DFT results

MgN6 (Fddd, no. 70) by r²SCAN => theoretical smallest direct gap 4.742 eV
PdS6F2 (C2/m, no. 12) by LDA => theoretical smallest direct gap 1.194 eV
α-quartz SiO2 (P3221), +6.75% shear strain between [1-100] and [0001] by HSE => theoretical smallest direct gap 7.853 eV, energy relative to the unstrained cell 10.87 meV/atom, shear stress 4.023 GPa [expt.: unstrained SiO2 (P42/mnm): optical gap 8.75 eV (single crystal, 290 K, optical absorption threshold)]
CaRuO4 (I41/a, no. 88) by r2SCAN0 => theoretical smallest direct gap 3.410 eV, largest spin moment on one atom 1.190 μB
CaSc2TiO6 (R3, no. 146) by r²SCAN => theoretical smallest direct gap 3.953 eV
Mg2Hg2S3Se (P3m1, no. 156), using the Mg2Cd2S3Se cell parameters by HLE17 => theoretical smallest direct gap 1.075 eV
ZrTi2Ni3Si3 (P3m1, no. 156) by HSE => theoretical smallest direct gap 1.434 eV
Sc2AlN3 (P21/m, no. 11) by M06-2X => theoretical smallest direct gap 4.272 eV
KInSe2 (P-3m1, no. 164) by HSE => theoretical smallest direct gap 2.209 eV [expt.: KInSe2 (C2/c): band gap 2.71 eV (film, UV/visible spectroscopy)]
KClF2 (R-3m) by HSE => theoretical smallest direct gap 5.302 eV
CS14 (R-3m, no. 166), at p = 3 GPa by LDA => theoretical smallest direct gap 1.964 eV
Bi2O2Se (I4/mmm, no. 139), at p = 7.5 GPa by PBE0 => theoretical smallest direct gap 2.952 eV
Mg4ZnSSeTe3 (Cm, no. 8) by HSE => theoretical smallest direct gap 2.472 eV
As2Se3 (P-3m1, no. 164), biaxially strained by +0.8% in the (0001) plane by mBJ => theoretical smallest direct gap 0.875 eV [expt.: unstrained As2Se3 (phase not stated): smallest direct gap 2.0 eV (single crystal, 300 K, optical absorption)]
Sc2ZnSnO6 (R3, no. 146), +1% strain applied along the [0001] axis by DD-r2SCANH => theoretical smallest direct gap 5.843 eV
PdTl2F6 (Fm-3m), -2.25% uniaxial strain along [110] by r²SCAN (remark: doubtful: two programs disagree under PBEsol) => theoretical smallest direct gap 1.922 eV
rhombohedral LaGaO3 (R-3c, no. 167), at p = 10 GPa by HSE => theoretical smallest direct gap 6.259 eV [expt.: LaGaO3 (orthorhombic perovskite, Pnma) at ambient pressure: band gap 4.4 eV]
CsRbSn2O3 (C2, no. 5) by HSE => theoretical smallest direct gap 2.186 eV
InHBrI (R3m, no. 160) by HSE06+D3(BJ) (remark: doubtful: it relaxed to a cell whose proportions differ from the given one's by over 8%) => theoretical smallest direct gap 1.952 eV, elastic constant C11 -46.86 GPa, elastic constant C12 169.5 GPa, elastic constant C13 10.17 GPa, elastic constant C33 41.89 GPa, elastic constant C44 6.91 GPa
LiYPtSn (F-43m, no. 216) by LDA => theoretical smallest direct gap 1.459 eV
GeScSbSe (P3m1, no. 156) by B3PW91 => theoretical smallest direct gap 1.905 eV
CBrN (Pmmn, no. 59) by mTASK => theoretical smallest direct gap 6.997 eV
InGaSTe2 (Cc), -1% biaxial strain in the (001) plane by GW (G0W0@HSE06) => theoretical smallest direct gap 2.496 eV
PbZn3Se2Te2 (Amm2, no. 38) by GGA-PBEsol => theoretical smallest direct gap 1.169 eV
Ga3PAs2 (P3m1, no. 156), +0.5% strain applied along the [0001] axis by HSE => theoretical smallest direct gap 1.689 eV
GaAl6Sb7 (I-4m2, no. 119) by r²SCAN => theoretical smallest direct gap 1.250 eV
Ca2SbF (Pmmn, no. 59) by WC => theoretical smallest direct gap 0.913 eV
Hg2InAlI4 (P1, no. 1), biaxially strained by +1.5% in the (001) plane by TASK => theoretical smallest direct gap 2.834 eV
Sr2TaNbO7 (Cm, no. 8) by B1WC => theoretical smallest direct gap 5.857 eV
thortveitite-type In2Si2O7 by HSE => theoretical smallest direct gap 4.810 eV
Cd3ZnSe4 (P-4m2) by HSE => theoretical smallest direct gap 1.641 eV
Mg2Be2SSe3 (P3m1, no. 156) by HSE => theoretical smallest direct gap 3.966 eV